DFT results

According to DFT (PBEsol), LaPdNiZn (#160) (remark: without LO-TO splitting) has a highest-frequency Γ mode without LO–TO splitting of 228 1/cm. According to DFT-LDA, AuAlTe2 (I-42d) (remark: doubtful: the gap is so narrow that the bands may be inverted) has a CBM effective mass of 0.04 m₀. At the r2SCAN meta-GGA level, ordered In<sub>0.6</sub>Ga<sub>0.4</sub>Sb (#160) shows a cell length a of 4.518 Å, a c lattice constant of 55.46 Å, a volumetric mass density of 5.552 g/cm³ and a mean NN distance of 2.738 Å. At the rigid-ion Morse (force field) level, BaSr<sub>2</sub>O<sub>3</sub> (#71) shows a frequency of the lowest Γ-point optical mode (negative values denote imaginary frequencies) of 95.48 1/cm. According to HSE06 hybrid DFT, CaMnTe<sub>2</sub>O<sub>8</sub> (#12) has a ΔE<sub>f</sub> of -1.31 eV per atom. At the PBEsol+DMFT level, Y3Fe2Zn (P4/mmm) shows a largest persistent d-electron local moment in the paramagnet of 1.913 μB, a largest instantaneous d-electron local moment of 2.388 μB and a ratio of the quasiparticle effective mass to the band mass of 3.940. According to HSE03, TiTa<sub>3</sub>Nb<sub>2</sub>N<sub>6</sub> (#155) has a density of electronic states g(E) within roughly 0.4 eV on either side of the Fermi level of 0.238 states/eV per atom. At the HSE06 hybrid DFT level, TaVGa (#74) (-0.5% equibiaxial strain in (100)) (remark: without LO-TO splitting) shows a highest-frequency Γ mode without LO–TO splitting of 411 1/cm. According to DFT (PBEsol), Ta<sub>2</sub>HfB<sub>6</sub> (#191) has a single-crystal elastic constant C33 of 469.3 GPa, a single-crystal elastic constant C44 of 255.3 GPa, a Hill-averaged Poisson ratio of 0.196, a polycrystalline P-wave velocity of 7.067 km s⁻¹, a transverse sound velocity v<sub>t</sub> of the polycrystalline aggregate of 4.346 km s⁻¹ and a Debye temperature (elastic) of 680.8 K. At the vdW-DF3-opt1 level, LaGeAl (#187) shows a density of electronic states g(E) within roughly 0.2 eV on either side of the Fermi level of 0.217 states/eV per atom and a ⟨v<sub>F</sub>⟩ of 3.864 10⁵ m/s. According to GAM, MgIn2Se4 (I-42m) has a ΔE<sub>f</sub> of -0.55 eV per atom. According to r2SCAN+D3(BJ), MgIn2Se3S (P1) has a CBM effective mass of 0.21 m₀. At the DFT (PBEsol) level, Sc<sub>2</sub>InAl<sub>3</sub>N<sub>6</sub> (#164) (+0.8% equibiaxial strain in (0001)) shows an atomic volume of 10.1 Å^3/atom. According to DFT (PBEsol), HfZr<sub>4</sub>Cu (#123) has a ΔE<sub>f</sub> of -0.04 eV per atom. At the B3LYP level, Cu<sub>2</sub>SiS<sub>3</sub> (#36) (under uniaxial strain of -2% in the [100] direction) shows a calculated energy band gap of 2.69 eV. As measured, unstrained Cu2SiS3 (Cc) has a band gap of 2.56 eV (powder). According to HSE06 hybrid DFT, TaVSn<sub>2</sub> (#107) has a frequency of the lowest Γ-point optical mode (negative values denote imaginary frequencies) of 50.29 1/cm. According to DFT (PBEsol), ordered Cs<sub>1.5</sub>Rb<sub>0.5</sub>AuP (#6) has an atomic volume of 32.6 Å^3/atom. At the PET-OMAD-S (machine-learned potential) level, Mo<sub>3</sub>Ge (#123) shows a ΔE<sub>f</sub> of 0.08 eV per atom. Experimentally, Mo3Ge (Pm-3n) has a formation enthalpy of -21 kJ/mol. At the HSE06 hybrid DFT level, TlVF<sub>6</sub> (#166) shows a volumetric mass density of 4.527 g/cm³, a mean NN distance of 1.931 Å, a cell length a of 7.754 Å, a c lattice constant of 7.803 Å and an average nearest-neighbor distance at the 6-coordinate V site of 1.771 Å. At the PET-MAD-S 1.6 (machine-learned potential) level, InAu<sub>2</sub>ZnGa (#156) shows a frequency of the lowest Γ-point optical mode (negative values denote imaginary frequencies) of 30.23 1/cm. According to vdW-DF3-opt2, Na<sub>2</sub>HgSiS<sub>4</sub> (#121) (remark: without LO-TO splitting) has a highest-frequency Γ mode without LO–TO splitting of 516 1/cm. At the r2SCAN meta-GGA level, Ba<sub>2</sub>Y<sub>2</sub>LiAg<sub>3</sub> (#107) (uniaxial strain ∥ [001]: -1.5%, transverse dimensions constant) shows a frequency of the lowest Γ-point optical mode (negative values denote imaginary frequencies) of 46.61 1/cm. At the r2SCAN meta-GGA level, LaInF<sub>4</sub> (#15) shows a frequency of the lowest Γ-point optical mode (negative values denote imaginary frequencies) of -30.13 1/cm. According to DFT-LDA, ordered Mg<sub>0.4</sub>Cd<sub>0.4</sub>Zn<sub>0.2</sub>Te (#119) has a harmonic average of the effective mass of holes over crystal directions of 0.251 m₀.